Simulation summary

Compound & Space group & System & Theory & Remark & Result & experimental value \\
\hline
HfTiGe$_2$O$_8$ & Imm2 & - & HSE06 & - & average volume per atom 10.3 Å^3/atom & - \\
Bi$_2$FeAlO$_6$ & R$\bar{3}$ & - & PBEsol+SOC & not the ground state & highest spin moment of any atom 3.961 μB; largest orbital moment magnitude on any atom 0.020 μB & - \\
HfZrCS & P$\bar{3}$m1 & neutral sulfur vacancy (VS), 32-atom cell, from the pure elements & r2SCAN-L & doubtful: it includes the strain energy of another functional's geometry & formation energy 4.41 eV & - \\
Ti$_4$Co$_3$Pd & R$\bar{3}$m & (11$\bar{2}$0) face, 4.2 Å film & MACE-MPA-0 (machine-learned potential) & - & surface energy γ 1.59 J/m2 & - \\
B2 NiMn & - & manganese-site cadmium (CdMn), 1 in 16 & PBEsol & - & density of states within about 0.4 eV of the Fermi energy 0.774 states/eV per atom; electron spin polarization in an energy window around E$_F$ -36.70 %; total spin moment per cell 64.3 μB; highest spin moment of any atom 3.460 μB & - \\
MgAuSb & I$\bar{4}$m2 & antimony-site tin (SnSb), under -2% of biaxial strain in the (001) plane, 12.5% Sn & PBEsol & - & density of states within about 0.4 eV of the Fermi energy 0.143 states/eV per atom & - \\
Hg3Se2Te & Pmm2 & Sb substituting for Te, 1 in 4 & HSE06 & doubtful: it includes the strain energy of another functional's geometry & substitution energy E$_{sub}$ 1.28 eV & - \\
Ta5Ru & P4/mmm & (110) surface, 11.3 Å film & rev-vdW-DF2 & - & density of states within about 0.2 eV of the Fermi energy 0.971 states/eV per atom & - \\
Rb$_2$MnF$_5$ & P4/mmm & manganese-site titanium (TiMn), 1 in 4 & r²SCAN & - & unit-cell parameter a 6.127 Å; c 4.111 Å; mean dopant–neighbour distance over the 6 closest atoms 1.878 Å; change in cell volume per atom 2.467 % & - \\
Sr$_2$NF (strontium nitride fluoride) & Fd$\bar{3}$m & (001) face, 13.2 Å film & vdW-DF2 & - & calculated VBM–CBM gap 0.61 eV & - \\
LiO (dilithium peroxide) & Pnma & (010) face, 9.8 Å film & TASK & - & electron affinity χ 1.33 eV & - \\
CrSbS$_3$ (chromium antimony trisulfide) & Pnma & (001) face, 12.5 Å film & PBEsol+DMFT & - & calculated VBM–CBM gap 1.19 eV & bulk CrSbS3 (Pnma): band gap = 0.9 eV (resistivity against temperature) \\
Ta$_2$Nb$_2$HfC$_5$ & C2/m & - & AM05 & - & density of states within about 0.4 eV of the Fermi energy 0.289 states/eV per atom & - \\
SrPd$_2$ZnAl & I$\bar{4}$m2 & - & PBEsol & - & average volume per atom 19.5 Å^3/atom & - \\
Ba$_3$Ni$_2$O$_6$ & I4/mmm & (101) face, 3.8 Å film & r²SCAN & - & surface energy γ 0.75 J/m2 & - \\
Ca5Au4In & P4/mmm & - & PET-OMAD-S (machine-learned potential) & - & average volume per atom 23.6 Å^3/atom & - \\